We ran optB88-vdW on rhombohedral Li2HfWO6 [R3, no. 146] (remark: doubtful: it includes the strain energy of another functional's geometry) and found that its formation energy is -2.88 eV/atom.
When tetragonal La2PbHfO6 [P4/mmm, no. 123] is calculated with PBEsol, the formation energy is -2.46 eV/atom.
We ran optB88-vdW on orthorhombic AuAlSSe [Pmm2, no. 25] and found that its formation energy is -0.37 eV/atom.
When tetragonal TaWS8 [P422, no. 89] is calculated with PET-OMat-S (machine-learned potential), the formation energy is -0.35 eV/atom.
We ran PBE+U on monoclinic NaCuV2O6 [C2/c, no. 15] and found that its formation energy is -2.11 eV/atom.
We ran SCAN on AlGaAs2 [Cm] (Cm order with 44% unlike pairs) (remark: doubtful: it includes the strain energy of another functional's geometry) and found that its formation energy is -0.48 eV/atom.
We ran rev-vdW-DF2 on trigonal Ge2Sb2O5 [P-3m1, no. 164] and found that its formation energy is -0.93 eV/atom.
We ran WC on AgIn2 [I4/mmm] (remark: doubtful: it includes the strain energy of another functional's geometry) and found that its formation energy is 0.01 eV/atom.
We ran SevenNet-l3i5 (machine-learned potential) on rhombohedral SnSiO4 [R-3m, no. 166] and found that its formation energy is -1.99 eV/atom.
We ran revPBE on rutile-type WO2 (remark: doubtful: it includes the strain energy of another functional's geometry) and found that its formation energy is -1.68 eV/atom. As measured, WO2 (P21/c) has a formation enthalpy of -589.6 kJ/mol (298 K, Kubaschewski thermochemical tables).
We ran SevenNet-0 (machine-learned potential) on cubic SrPdCdCu [F-43m, no. 216] and found that its formation energy is -0.24 eV/atom.
We ran WC on Na3Cl2Br [Immm] and found that its formation energy is -1.87 eV/atom.
When Nb5Mn5Si6 [P31m] is calculated with PET-OMat-S (machine-learned potential), the formation energy is -0.42 eV/atom.
We ran vdW-DF2 on KVTe2 [R3m] (remark: doubtful: it includes the strain energy of another functional's geometry) and found that its formation energy is -0.61 eV/atom.
We ran MACE-MPA-0 (machine-learned potential) on trigonal WTiSeTe3 [P3m1, no. 156] (remark: doubtful: it includes the strain energy of another functional's geometry) and found that its formation energy is -0.48 eV/atom.
When Ni8In3Bi [P-6m2] is calculated with SevenNet-0 (machine-learned potential), the formation energy is 0.01 eV/atom.
We ran PBEsol+D3(BJ) on AgNO3 [R3m] (remark: doubtful: it includes the strain energy of another functional's geometry) and found that its formation energy is -0.28 eV/atom. Experiment gives AgNO3 (Pbca) a formation enthalpy of -124.39 kJ/mol (298.15 K).
When trigonal Al2NP [P3m1, no. 156] is calculated with PBEsol (remark: doubtful: it includes the strain energy of another functional's geometry), the formation energy is -0.77 eV/atom.
We ran PBE on ZrRu2 [P63/mmc] (remark: doubtful: it includes the strain energy of another functional's geometry) and found that its formation energy is -0.37 eV/atom.
We ran r2SCAN on monoclinic Co2Ni2GeSi3 [Pm, no. 6] (remark: doubtful: it includes the strain energy of another functional's geometry) and found that its formation energy is -0.38 eV/atom.
When fluorite-type Al2Cu (initial space group I4/mmm) is calculated with PBEsol, the formation energy is -0.18 eV/atom. Experiment gives Al2Cu (I4/mcm) a formation enthalpy of -9.75 kcal/mol, or -0.141 eV/atom (298 K).
We ran WC on willemite-II Si3N4 and found that its formation energy is -1.08 eV/atom. Experimentally, Si3N4 (β, P63) has a formation enthalpy of -852 kJ/mol.
We ran r2SCAN on rhombohedral ScTiH4 [R-3m, no. 166] (remark: doubtful: it includes the strain energy of another functional's geometry) and found that its formation energy is -0.63 eV/atom.
We ran PBEsol on 1T-LiTiS2 and found that its formation energy is -1.51 eV/atom.